Formula; Symmetry; Case; Theory; Remark; Result; observed
ordered YSc0.5In0.5N2; I4/mmm; -; DFT (PBE); -; lowest q = 0 optical phonon frequency ν_opt (minus sign if imaginary) 94.68 cm⁻¹; -
HfPtS2Se2; Pm; -; PBE+D3(BJ); -; lowest q = 0 optical phonon frequency ν_opt (minus sign if imaginary) 75.29 cm⁻¹; -
ordered Sn0.5Si0.5O2; F-43m; -; DFT (PBEsol); -; "lowest q = 0 optical phonon frequency ν_opt (minus sign if imaginary) -117.3 cm⁻¹; mean high-frequency relative permittivity 2.234; zero-frequency electronic refractive index (directional average) 1.495; birefringence (ne − no) 0.000"; -
ZnO; P4/nmm; -; DFT-LDA; doubtful: it relaxed to a cell whose proportions differ from the given one's by over 8%; lowest q = 0 optical phonon frequency ν_opt (minus sign if imaginary) -317.4 cm⁻¹; -
Li2CdPb; Fm-3m; with the lattice vectors of Li2CdSb; DFT (PBEsol); -; lowest q = 0 optical phonon frequency ν_opt (minus sign if imaginary) 76.12 cm⁻¹; -
GaAl5As6; P3m1; -; DFT (PBE); -; lowest q = 0 optical phonon frequency ν_opt (minus sign if imaginary) 42.95 cm⁻¹; -
PbHgSeTe; P3m1; -; DFT (PBE); -; lowest q = 0 optical phonon frequency ν_opt (minus sign if imaginary) 10.97 cm⁻¹; -
RuFeS4; P2/m; -; r2SCAN meta-GGA; -; lowest q = 0 optical phonon frequency ν_opt (minus sign if imaginary) 184.2 cm⁻¹; -
cotunnite-type ThO2; -; -; r2SCAN meta-GGA; -; "lowest q = 0 optical phonon frequency ν_opt (minus sign if imaginary) 60.44 cm⁻¹; mean high-frequency relative permittivity 5.000; zero-frequency electronic refractive index (directional average) 2.236"; ThO2 (Fm-3m): electronic permittivity 4.7 (295 K, infrared ellipsometry), refractive index 2.2 (visible spectrum)
La5Pb3C; P63/mcm; -; PET-OMat-S (machine-learned potential); -; lowest q = 0 optical phonon frequency ν_opt (minus sign if imaginary) -28.35 cm⁻¹; -
WN; P63mc; at 8 GPa; CHGNet 0.3.0 (machine-learned potential); -; lowest q = 0 optical phonon frequency ν_opt (minus sign if imaginary) 34.58 cm⁻¹; -
ordered Zn0.5Cd0.5Te; P-4m2; -; PET-OMat-S (machine-learned potential); -; lowest q = 0 optical phonon frequency ν_opt (minus sign if imaginary) 43.61 cm⁻¹; -
low cristobalite (SiO2); -; -1.5% strain along the [001] axis, no transverse cell relaxation; non-SCC DFTB (tight binding); -; lowest q = 0 optical phonon frequency ν_opt (minus sign if imaginary) 46.06 cm⁻¹; -
Cd3GaN; Pm-3m; with the lattice vectors of Zn3GaN; DFT (PBEsol); -; lowest q = 0 optical phonon frequency ν_opt (minus sign if imaginary) -68.86 cm⁻¹; -
antifluorite Rb2O; Fm-3m; -; LAK; -; lowest q = 0 optical phonon frequency ν_opt (minus sign if imaginary) 108.2 cm⁻¹; -
LiMg2Pt; Fm-3m; -; DFT (PBE); -; lowest q = 0 optical phonon frequency ν_opt (minus sign if imaginary) 157.4 cm⁻¹; -
ordered Al0.25In0.75Sb; P-43m; -; DFT (PBE); doubtful; lowest q = 0 optical phonon frequency ν_opt (minus sign if imaginary) 38.35 cm⁻¹; -
ordered W0.5Mo0.5S2; -; 2D slab, in-plane εxx = εyy = -1%; DFT (PBE); -; lowest q = 0 optical phonon frequency ν_opt (minus sign if imaginary) 144.5 cm⁻¹; -
SbTaO4; Cmmm; -; MACE-MPA-0 (machine-learned potential); -; lowest q = 0 optical phonon frequency ν_opt (minus sign if imaginary) -133.2 cm⁻¹; -
gamma-TiH; P42/mmc; +2.4% equibiaxial strain in (001), other strain components zero; r2SCAN meta-GGA; -; lowest q = 0 optical phonon frequency ν_opt (minus sign if imaginary) 197.1 cm⁻¹; -
Zr3Ni3Sb4; I-43d; under 5 GPa; PET-OMAD-S (machine-learned potential); -; lowest q = 0 optical phonon frequency ν_opt (minus sign if imaginary) 82.36 cm⁻¹; -
BaAg2ZrTe4; Cmm2; +3% uniaxial strain parallel to [100]; DFT (PBE); -; lowest q = 0 optical phonon frequency ν_opt (minus sign if imaginary) 26.82 cm⁻¹; -
Cu3AuCl4; I4/mmm; -; GFN1-xTB (tight binding); -; lowest q = 0 optical phonon frequency ν_opt (minus sign if imaginary) 21.65 cm⁻¹; -
TiWCu6; Pmm2; -; PET-OMAD-S (machine-learned potential); -; lowest q = 0 optical phonon frequency ν_opt (minus sign if imaginary) 92.67 cm⁻¹; -
ordered Si0.5Ge0.5; Cm; -0.8% (010) biaxial strain; DFT (PBE); -; lowest q = 0 optical phonon frequency ν_opt (minus sign if imaginary) 87.75 cm⁻¹; -
HfH2; I4/mmm; with the lattice vectors of TiH2; MACE-MPA-0 (machine-learned potential); doubtful: it relaxed to a cell whose proportions differ from the given one's by over 8%; lowest q = 0 optical phonon frequency ν_opt (minus sign if imaginary) 1330 cm⁻¹; -
GeSi11; Pmm2; +3% strain along the [010] axis, no transverse cell relaxation; DFT (PBEsol); -; lowest q = 0 optical phonon frequency ν_opt (minus sign if imaginary) 92.35 cm⁻¹; -
MoOS; F-43m; -; DFT (PBE); -; lowest q = 0 optical phonon frequency ν_opt (minus sign if imaginary) 245.8 cm⁻¹; -
Li2PbO2; C2/c; -; DFT (PBE); -; lowest q = 0 optical phonon frequency ν_opt (minus sign if imaginary) -235.2 cm⁻¹; -
Cd2Cl3Br; P-6m2; -; PET-OMAD-S+D3(BJ) (machine-learned potential); -; lowest q = 0 optical phonon frequency ν_opt (minus sign if imaginary) -27.46 cm⁻¹; -
AgInCl4; C2/m; -1.5% (100) biaxial strain; PBE+D3(BJ); -; "lowest q = 0 optical phonon frequency ν_opt (minus sign if imaginary) 35.88 cm⁻¹; mean high-frequency relative permittivity 3.633; zero-frequency electronic refractive index (directional average) 1.906"; -
RbO4Cl; F-43m; with the lattice vectors of CsO4Cl; PET-OMat-S (machine-learned potential); -; lowest q = 0 optical phonon frequency ν_opt (minus sign if imaginary) -60.26 cm⁻¹; -